CaMgGeO4 (space group Pnma) was studied in HSE, where its calculated Eg (direct) equals 5.60 eV.
Cu6Zn3Sn3Se4S8 (space group Cm) was studied in HSE, where its calculated Eg (direct) equals 0.93 eV and its calculated E_gap with SO coupling equals 0.92 eV.
SrAlGeF (space group P3m1) was studied in HSE, where its calculated Eg (direct) equals 1.91 eV.
Within HSE, MgGaAlS4 (space group Pnma) is found to have a calculated Eg (direct) of 4.01 eV.
inverse trirutile Cr2TeO6 was studied in HSE, where its calculated Eg (direct) equals 3.46 eV.
Within HSE, Cs2BeO2 (space group P21/c) is found to have a calculated Eg (direct) of 4.49 eV and a calculated E_gap with SO coupling of 4.40 eV.
LaGaTe2 (space group R-3m) was studied in HSE, where its calculated Eg (direct) equals 1.90 eV.
Within HSE, CuBe2GaTe4 (space group I-42m) is found to have a calculated Eg (direct) of 2.35 eV, a mass per unit volume of 5.52 g/cm^3 and a formation energy ΔEcp relative to the most competing phases of 20 meV atom⁻¹.
Ag2CdSnSeS3 (space group Pc) was studied in HSE, where its calculated Eg (direct) equals 1.47 eV.
Experimentally, Ga2AlN3 (alloy, P63mc) has a band gap of 4.09 eV (film, photoluminescence peak). Ga2AlN3 (space group Cmc21) was studied in HSE, where its calculated Eg (direct) equals 4.07 eV.
As measured, Hg2GeSe4 (low-temperature tetragonal, I-4) has a band gap of 1.17 eV and a density of 7.241 g/cm³ (150 K, calculated from lattice parameters, X-ray). Within HSE, Hg2GeSe4 (space group I-42m) is found to have a calculated Eg (direct) of 1.40 eV, a calculated E_gap with SO coupling of 1.26 eV, a mass per unit volume of 6.49 g/cm^3 and a formation energy ΔEcp relative to the most competing phases of 6 meV atom⁻¹.
Within r²SCAN+rVV10, VSb3O7 (space group P-1) is found to have a calculated Eg (direct) of 2.70 eV.
Within HSE, Gd3Cu3Sb4 (space group I-43d) is found to have a calculated Eg (direct) of 0.52 eV.
BaBS3 (space group P1) was studied in HSE, where its calculated Eg (direct) equals 2.54 eV.
In the lab, SiO2 (P42/mnm) shows an optical gap of 8.75 eV (single crystal, 290 K, optical absorption threshold). keatite (SiO2) (space group P43212) was studied in HSE, where its calculated Eg (direct) equals 7.61 eV.
Within HSE, SiSe (space group Pnma) is found to have a calculated Eg (direct) of 0.85 eV.